Calculated properties

When NaB2NbO6 (R-3) is calculated with AM05, the me* is 1.33 m_e. When Ni3Ge (P63/mmc) (+2.4% strain applied along the [1-100] axis) is calculated with r2SCAN meta-GGA, the frequency of the lowest Γ-point optical mode (negative values denote imaginary frequencies) is 29.82 cm⁻¹. Experimentally, unstrained FePt3 (Pm-3m) has a volume of 14.42 Å³/atom (diffraction). When L12 FePt3 (Pm-3m) (-1.5% strain applied along the [110] axis) is calculated with MACE-MPA-0 (machine-learned potential) (remark: not the ground state), the V/N is 15 Å³/atom. When CaMgTl2Br3Cl3 (P1) is calculated with DFT-LDA (remark: doubtful: the cells may differ in a second way, such as a distortion that only some of them made, so their differences needn't come from the stated change), the V/N is 27 Å³/atom. When Y2O2Se (P-3m1) ((0001)-plane biaxial strain: +3.6%, cell clamped out of plane) is calculated with DD-RSH-CAM, the theoretical energy band gap is 3.8 eV. When Sn3CGe2 (I-4m2) is calculated with HSE06 hybrid DFT, the θD from elastic constants is 308.8 K. We ran AM05 on YV2Ga2 (I4/mmm) (pressure: 20 GPa) and found that its density of states within about 0.2 eV of the Fermi energy is 0.881 states/eV per atom. We ran r2SCAN meta-GGA on ordered In0.25Ga0.25Al0.5P (Cm) (biaxially strained by -1.5% in the (001) plane) and found that its frequency of the lowest Γ-point optical mode (negative values denote imaginary frequencies) is 67.85 cm⁻¹, its mean electronic dielectric constant ε∞ is 8.310 and its isotropically averaged refractive index n(λ → ∞) is 2.883.